Calculated properties

Mg3RhAl3Si2 (P-62m)
functional: r2SCAN
atomic volume: 16.9 Å³/atom

La6Zr3O2 (I4/mmm)
functional: MACE-MPA-0 (machine-learned potential)
frequency of the lowest Γ-point optical mode (negative values denote imaginary frequencies): 19.19 cm^-1

4H-tin(IV) sulfide, at 4.5 GPa
functional: r2SCAN0
theoretical electronic band gap: 2.62 eV
experiment: SnS2 (4-layer polytype, P63mc) at ambient pressure: band gap 2.22 eV (optical absorption)

Mg2BeSTe2 (Imm2)
functional: r2SCAN
enthalpy of formation: -0.94 eV atom⁻¹

Zn6S3Se2Te (P3m1), +1.5% biaxial strain in the (0001) plane
functional: Stillinger-Weber (force field)
atomic volume: 22.9 Å³/atom

FrK4Br5 (Immm), +1.2% uniaxial strain along [010]
functional: r2SCAN
remark: without LO-TO splitting
maximum zone-center phonon frequency (no LO-TO splitting): 141 cm^-1

BaCaS2 (P63/mmc)
functional: r2SCAN
frequency of the lowest Γ-point optical mode (negative values denote imaginary frequencies): 60.52 cm^-1
average lattice thermal conductivity at room temperature: 4.432 W/m·K
phonon thermal conductivity perpendicular to the c-axis at room temperature: 4.652 W/m·K
κph ∥ c at room temperature: 3.993 W/m·K
average lattice thermal conductivity of the isotopically pure crystal at room temperature: 4.487 W/m·K

KZn2AlS4 (I-42m)
functional: PBEsol
C33: 41.37 GPa
C44: 20.93 GPa
Poisson's ratio (Voigt–Reuss–Hill average): 0.376
polycrystalline longitudinal sound velocity: 4.648 km s⁻¹
polycrystalline transverse sound velocity: 2.070 km s⁻¹
elastic Debye temperature θD: 248.8 K

LiSrP (P-6m2), -2.4% biaxial strain in the (11-20) plane
functional: PBEsol
frequency of the lowest Γ-point optical mode (negative values denote imaginary frequencies): 143.9 cm^-1

Al3P2Sb (I-4m2), on the lattice of Al3P2As
functional: HSE06
theoretical electronic band gap: 1.48 eV

YScAlN3 (P3m1)
functional: PBEsol
frequency of the lowest Γ-point optical mode (negative values denote imaginary frequencies): 146.6 cm^-1
average lattice thermal conductivity at room temperature: 8.325 W/m·K
phonon thermal conductivity perpendicular to the c-axis at room temperature: 8.650 W/m·K
κph ∥ c at room temperature: 7.675 W/m·K
average lattice thermal conductivity of the isotopically pure crystal at room temperature: 8.326 W/m·K

CsNaSeF6 (P312)
functional: LAK
theoretical minimum direct band gap: 4.859 eV

HfSnPtSe6 (R3), at 4.5 GPa
functional: HSE06+D3(BJ)
theoretical electronic band gap: 0.57 eV

moncheite (platinum ditelluride), +0.75% shear strain between [1-100] and [11-20]
functional: r2SCAN
remark: without LO-TO splitting
maximum zone-center phonon frequency (no LO-TO splitting): 169 cm^-1

La3LuO6 (P3m1), +1.2% uniaxial strain along [0001]
functional: PBEsol
frequency of the lowest Γ-point optical mode (negative values denote imaginary frequencies): 56.73 cm^-1
average high-frequency dielectric constant: 4.830
zero-frequency electronic refractive index (directional average): 2.198
optical birefringence (extraordinary minus ordinary): -0.030

Na3H2At (I4/mmm)
functional: MS-PBEl
atomic volume: 22.3 Å³/atom

Ti3Ru2Cu (P4/mmm)
functional: HSE12
N(E) within ~0.2 eV of EF: 0.434 states/eV per atom

NbSbP2O10 (P4mm), -1.6% biaxial strain in the (001) plane
functional: PBEsol
theoretical minimum direct band gap: 1.804 eV

PdPt3Ag2S6 (C2/m)
functional: HSE06
atomic volume: 19.0 Å³/atom

Cs4AuCuAs2 (C2/m), at 8 GPa
functional: PBEsol
frequency of the lowest Γ-point optical mode (negative values denote imaginary frequencies): 60.22 cm^-1

CsK2Br3 (Immm)
functional: r2SCAN
me*: 0.39 m_e

BaLu3 (P4/mmm)
functional: PBEsol
atomic volume: 32.1 Å³/atom

ordered TiAuCuIn0.5Al0.5 (P-4m2)
functional: PET-OMat-S (machine-learned potential)
atomic volume: 16.1 Å³/atom

Hf3PtSe8 (P-3m1), -1.6% biaxial strain in the (0001) plane
functional: HSEsol+SOC
theoretical minimum direct band gap: 1.646 eV

Au2HfCl2Br4 (C2/m)
functional: r2SCAN
enthalpy of formation: -1.05 eV atom⁻¹

Ag4Al3 (Immm), -1% biaxial strain in the (001) plane
functional: EAM (force field)
remark: doubtful: it relaxed to a cell whose proportions differ from the given one's by over 8%
frequency of the lowest Γ-point optical mode (negative values denote imaginary frequencies): 42.60 cm^-1

BeZnPb2Sb3P (P1)
functional: HSE06
remark: doubtful: it includes the strain energy of another functional's geometry
enthalpy of formation: 0.02 eV atom⁻¹

ordered Zr0.5Ti0.5ZnCuIn (P-4m2)
functional: r2SCAN
enthalpy of formation: -0.12 eV atom⁻¹

KHBrI (Pm)
functional: LDA
static dielectric constant: 6.5

CaPdAuZn (R3m), on the lattice of CaPdCuZn
functional: PBEsol
ρph(300 K) in the ab plane: 9.843 μΩ cm
phonon-induced electrical resistivity in the c direction at room temperature: 24.50 μΩ cm
total EPC strength λ: 0.368
electron mean free path at room temperature: 10.41 nm

KCaYF6 (P-6)
functional: PET-MAD-S 1.6 (machine-learned potential)
Hill-averaged shear modulus GH: 39.50 GPa
aggregate Young's modulus Y (VRH): 102.4 GPa
Poisson's ratio (Voigt–Reuss–Hill average): 0.296
polycrystalline longitudinal sound velocity: 5.877 km s⁻¹
polycrystalline transverse sound velocity: 3.164 km s⁻¹
elastic Debye temperature θD: 445.1 K

MgCdInBi (Pmmm)
functional: r2SCAN
lattice parameter along the a axis: 4.343 Å
lattice parameter b: 4.438 Å
unit-cell parameter c: 5.280 Å
density: 7.515 g/cm^3
average distance from each atom to its closest neighbor: 3.105 Å
d_min(Cd–first shell): 3.105 Å